{"compound": "C2Ge5Si5", "space_group": "P3m1, No. 156", "method": "PET-OMat-S (machine-learned potential)", "remark": "without LO-TO splitting", "top zone-centre optical mode [cm^-1]": 812}
{"compound": "zinc-blende ZnSe", "space_group": "F-43m", "method": "CHGNet 0.3.0 (machine-learned potential)", "remark": "without LO-TO splitting", "top zone-centre optical mode [cm^-1]": 160, "observed": "highest zone-centre phonon = 207 cm⁻¹ (zincblende, Raman scattering)"}
{"compound": "BaCO3", "space_group": "R3m", "method": "DFT (PBEsol)", "remark": "without LO-TO splitting", "top zone-centre optical mode [cm^-1]": 1402, "observed": "BaCO3 (Pnma): highest zone-centre phonon = 1520 cm⁻¹ (unpolarised Raman)"}
{"compound": "Na6SbBi", "space_group": "P-6m2, No. 187", "system": "+1% uniaxial strain along [0001]", "method": "DFT-LDA", "remark": "without LO-TO splitting", "top zone-centre optical mode [cm^-1]": 198}
{"compound": "KYPt2Sb2", "space_group": "Pmm2, No. 25", "method": "PET-MAD-S 1.6 (machine-learned potential)", "remark": "without LO-TO splitting", "top zone-centre optical mode [cm^-1]": 214}
{"compound": "cubic lead zirconate", "space_group": "Pm-3m, No. 221", "method": "DFT (PBE)", "remark": "without LO-TO splitting", "top zone-centre optical mode [cm^-1]": 517}
{"compound": "CuGaS2 (copper gallium sulfide)", "space_group": "P4/mmm, No. 123", "method": "DFT-LDA", "remark": "without LO-TO splitting", "top zone-centre optical mode [cm^-1]": 339, "observed": "CuGaS2 (chalcopyrite, I-42d): highest zone-centre phonon = 372 cm⁻¹ (Raman spectroscopy)"}
{"compound": "Pd2CoNi", "space_group": "P3m1, No. 156", "method": "MACE-MPA-0 (machine-learned potential)", "remark": "without LO-TO splitting", "top zone-centre optical mode [cm^-1]": 264}
{"compound": "CrMoN2", "space_group": "R-3m, No. 166", "method": "MACE-MPA-0 (machine-learned potential)", "remark": "not the ground state; without LO-TO splitting", "top zone-centre optical mode [cm^-1]": 486}
{"compound": "orthorhombic barium metaplumbate", "system": "+1% uniaxial strain along [100]", "method": "r2SCAN meta-GGA", "remark": "without LO-TO splitting", "top zone-centre optical mode [cm^-1]": 608}
{"compound": "NbMoN2", "space_group": "P-6m2, No. 187", "method": "PET-OMAD-S (machine-learned potential)", "remark": "without LO-TO splitting", "top zone-centre optical mode [cm^-1]": 539}
{"compound": "CsI", "space_group": "Fm-3m", "system": "-1.5% biaxial strain in the (001) plane", "method": "DFT (PBE)", "remark": "without LO-TO splitting", "top zone-centre optical mode [cm^-1]": 61, "observed": "unstrained CsI (Pm-3m): highest zone-centre phonon = 63.7 cm⁻¹ (give or take 1.7)"}
{"compound": "KCd4P3", "space_group": "R-3m", "system": "+3% biaxial strain in the (0001) plane", "method": "DFT (PBEsol)", "remark": "without LO-TO splitting", "top zone-centre optical mode [cm^-1]": 275}
{"compound": "SbInSe2Te", "system": "nanosheet, +1% biaxial strain in its plane", "method": "PET-OMAD-S (machine-learned potential)", "remark": "without LO-TO splitting", "top zone-centre optical mode [cm^-1]": 188}
{"compound": "Mg2ZrTiO6", "space_group": "P4/mmm", "method": "MACE-MPA-0 (machine-learned potential)", "remark": "without LO-TO splitting", "top zone-centre optical mode [cm^-1]": 860}
{"compound": "Rb2PdC2", "space_group": "P-3m1, No. 164", "method": "DFT (PBEsol)", "remark": "without LO-TO splitting", "top zone-centre optical mode [cm^-1]": 1841, "observed": "highest zone-centre phonon = 1842 cm⁻¹ (powder, Raman)"}
{"compound": "Hg2SSe", "space_group": "P63mc", "method": "Stillinger-Weber (force field)", "remark": "without LO-TO splitting", "top zone-centre optical mode [cm^-1]": 339}
{"compound": "NbP", "space_group": "I41md", "system": "-3% biaxial strain in the (001) plane", "method": "PET-MAD-S 1.6 (machine-learned potential)", "remark": "without LO-TO splitting", "top zone-centre optical mode [cm^-1]": 393, "observed": "unstrained NbP (I41md): highest zone-centre phonon = 391 cm⁻¹ (single crystal, Raman at room temperature)"}
{"compound": "CuNiSeTe", "space_group": "R3m, No. 160", "method": "PET-OMat-S (machine-learned potential)", "remark": "without LO-TO splitting", "top zone-centre optical mode [cm^-1]": 185}
{"compound": "rock-salt HfN", "space_group": "Fm-3m", "method": "DFT (PBE)", "remark": "without LO-TO splitting", "top zone-centre optical mode [cm^-1]": 488}
{"compound": "Pb2SnZr3O9", "space_group": "P4/mmm", "method": "MACE-MPA-0 (machine-learned potential)", "remark": "without LO-TO splitting", "top zone-centre optical mode [cm^-1]": 746}
{"compound": "hcp yttrium", "system": "-0.75% uniaxial strain along [11-20]", "method": "r2SCAN meta-GGA", "remark": "without LO-TO splitting", "top zone-centre optical mode [cm^-1]": 158}
{"compound": "Ca3Zr3In2N2", "space_group": "P-4m2, No. 115", "method": "PET-MAD-S 1.6 (machine-learned potential)", "remark": "without LO-TO splitting", "top zone-centre optical mode [cm^-1]": 514}
{"compound": "Bi2Te3", "system": "sheet, +0.5% biaxial strain in its plane", "method": "DFT (PBEsol)", "remark": "without LO-TO splitting", "top zone-centre optical mode [cm^-1]": 146}